Computed values

CeIr3B (Pm-3m, No. 221) by DFT-PBEsol => largest spin moment on one atom 0.167 μB, Poisson's ratio (Hill average) 0.385, longitudinal speed of sound in a polycrystal 4.476 km/s, transverse speed of sound in a polycrystal 1.938 km/s, elastic Debye temperature 264.0 K
Zr2IrNi3 (R-3m, No. 166) by DFT-r2SCAN => density 10.50 g/cm³, mean distance to the nearest neighbour 2.605 Å, lattice constant a 4.891 Å, lattice constant c 12.62 Å, mean distance from the Ni site to its 6 nearest neighbours 2.475 Å
GaB4As3PSb (P1, No. 1), ε_biax = -2% in the (100) plane by DFT-r2SCAN => lattice constant a 5.039 Å, lattice constant b 5.982 Å, lattice constant c 5.994 Å, density 5.376 g/cm³, mean distance to the nearest neighbour 2.063 Å, shortest distance from Sb to its first shell of neighbours 2.242 Å
tetragonal Sr2NiWO6, uniaxial strain ∥ [001]: -2% by DFT-r2SCAN => lattice constant a 5.592 Å, lattice constant c 7.801 Å, density 6.995 g/cm³, mean distance to the nearest neighbour 2.065 Å, shortest distance from O to its first shell of neighbours 1.907 Å, longest distance from O to its first shell of neighbours 2.056 Å; vs experiment: Sr2NiWO6 (tetragonal double perovskite, I4/m): density 6.97 g/cm³ (powder, nanostructure, 292 K, X-ray density, nanocrystalline, 49 nm crystallites, XRD Rietveld refinement); unstrained Sr2NiWO6 (I4/m): a = 5.564, c = 7.902 Å (292 K, powder XRD)
YGaCl6 (R-3, No. 148) by DFT-PBEsol => theoretical smallest direct gap 3.100 eV
Ba2Hg2AsSbF2 (P4mm, No. 99) by PET-MAD-S 1.6 (machine-learned potential) (remark: without LO-TO splitting) => top optical phonon 224 cm-1
TaW4TiN6 (P-6m2, No. 187) by MACE-MPA-0 (machine-learned potential) => elastic constant C44 110.8 GPa, Poisson's ratio (Hill average) 0.329, longitudinal speed of sound in a polycrystal 6.396 km/s, transverse speed of sound in a polycrystal 3.227 km/s, elastic Debye temperature 499.4 K
Cd3STe2 (Imm2, No. 44), (001) in-plane biaxial strain of -3%, no out-of-plane cell relaxation by WC => hole mass (harmonic mean over directions) 0.171 m_e, energy relative to the unstrained cell 19.86 meV/atom, mean in-plane stress, positive in tension -3.752 GPa
Sc4O (Cmce, No. 64), shear strain of +2.4% between the [001] and [010] directions by MACE-MPA-0 (machine-learned potential) => energy relative to the unstrained cell 1.552 meV/atom, shear stress 1.067 GPa
Y10CdAg (I4/mmm) by DFT-r2SCAN => lattice constant a 5.102 Å, lattice constant c 28.24 Å, density 5.012 g/cm³, mean distance to the nearest neighbour 3.390 Å
Cd7HgS7Se (R3m, No. 160), uniaxial strain ∥ [0001]: +1% by PET-OMAD-S (machine-learned potential) => energy relative to the unstrained cell 0.509 meV/atom, uniaxial stress, positive in tension 0.652 GPa
D019 WCo3, ε_biax = -2.4% in the (0001) plane by EAM (force field) => energy relative to the unstrained cell 19.41 meV/atom, mean in-plane stress, positive in tension -11.37 GPa
ordered Hf0.5Zr0.5N (C2/m, No. 12) by PET-OMAD-S (machine-learned potential) => energy of formation -2.0 eV/atom
BaAgNiAl5 (C2/m), +0.75% uniaxial strain along [010] by optPBE-vdW => density of states within about 0.4 eV of the Fermi level 0.327 states/eV per atom
MnP-type PdSi by DFT-HSE06 => theoretical band gap 0.0 eV; vs experiment: band gap 0 eV (B31, a metal, no gap)
MgMn2SnO6 (R3, No. 146) by DFT-PBEsol => volume 11 Å³/atom
Co6NiSn2Si2 (P3m1, No. 156) by DFT-r2SCAN => volume 13 Å³/atom
HfMn2P2 (I4/mmm, No. 139) by HSEsol => elastic constant C33 409.6 GPa, elastic constant C44 137.1 GPa, Poisson's ratio (Hill average) 0.275, longitudinal speed of sound in a polycrystal 6.709 km/s, transverse speed of sound in a polycrystal 3.737 km/s, elastic Debye temperature 534.5 K
C5H4N2O3Se2 (P-1, No. 2) by HSE06+D3(BJ) => theoretical band gap 3.1 eV
TiFe3Tl2 (P4/mmm, No. 123) by PET-OMat-S (machine-learned potential) => energy of formation 0.3 eV/atom
Cd2Sn5S7 (R3m, No. 160), fixed Cd2Zn5S7 cell by DFT-r2SCAN => density of states within about 0.4 eV of the Fermi level 0.307 states/eV per atom
Ne (Fm-3m, No. 225) by LDA+SOC (remark: doubtful: the result may owe much to the strain of another method's geometry) => hole mass (harmonic mean over directions) 5.368 m_e
Pb2ZrTiN4 (P4mm) by DFT-r2SCAN => density 8.200 g/cm³, mean distance to the nearest neighbour 2.086 Å, lattice constant a 3.970 Å, lattice constant c 7.830 Å, mean distance from the Pb site to its first shell of neighbours 3.025 Å
Cd5Hg2Te7 (R3m) by PET-OMat-S (machine-learned potential) => shear modulus (Hill average) 13.01 GPa, Young's modulus (Hill average) 34.57 GPa, elastic constant C11 55.03 GPa, elastic constant C12 24.81 GPa, elastic constant C13 21.06 GPa, elastic constant C33 57.98 GPa